DFT results

Experimentally, unstrained TiO2 (anatase, I41/amd) has a smallest direct gap of 3.98 eV (experiment quoted from earlier work). Calculations on trigonal TiO2 (titanium(IV) oxide) (space group P3221) (+0.8% (0001) biaxial strain) with PBE0 yield a computed smallest direct gap of 5.689 eV.
Calculations on Sn9Si3O16 (space group C222) with PBEsol yield a computed smallest direct gap of 1.136 eV.
As measured, CdZn4S5 (alloy, F-43m) has a band gap of 3.25 eV (film, 190 nm, optical absorption). With PBEsol, we obtain for trigonal CdZn4S5 (space group P3m1) (-2% (0001) biaxial strain) a computed smallest direct gap of 1.288 eV.
In experiments on unstrained SiO2 (P42/mnm), the optical gap is 8.75 eV (single crystal, 290 K, optical absorption threshold). Calculations on orthorhombic SiO2 (silicon(IV) oxide) (space group Pna21) (uniaxial [010] strain of +1.2%) with HSE06@PBE yield a computed smallest direct gap of 7.502 eV.
With HSE06, we obtain for cubic Sr2HfSnO6 (space group Fm-3m) a computed smallest direct gap of 5.807 eV.
Calculations on rhombohedral Li2GeMoO6 (space group R-3) (at 8 GPa) with GW (G0W0 from PBE) yield a computed smallest direct gap of 3.881 eV.
With PBE, we obtain for hexagonal La2TiN2S2 (space group P-6m2) (in the La2ZrN2S2 lattice) (remark: doubtful: the gap is so narrow that the bands may be crossed or inverted) a computed smallest direct gap of 0.036 eV.
When SnO2 (P42/mnm) is measured, the band gap is 3.6 eV (n-type). Calculations on orthorhombic SnO2 (tin(IV) oxide) (space group C2221) with PBE+D3(BJ) yield a computed smallest direct gap of 2.247 eV.